Experimentally, AlN (P63mc) has a volume of 10.43 Å³/atom (diffraction). According to MEAM (force field), AlN (F-43m) has a volume of 10 Å³/atom.
According to PBE0@PBE, BaSrZrHfO₆ (Pmmm, No. 47) (under 10 GPa pressure) has a computed band gap of 6.1 eV.
At the EAM (force field) level, PtAg (P6̄m2, No. 187) shows a volume of 15 Å³/atom.
At the WC level, HfMn6Sn6 (P6/mmm) (-0.75% biaxial strain in the (0001) plane) shows a net moment of 1.0 μB/atom.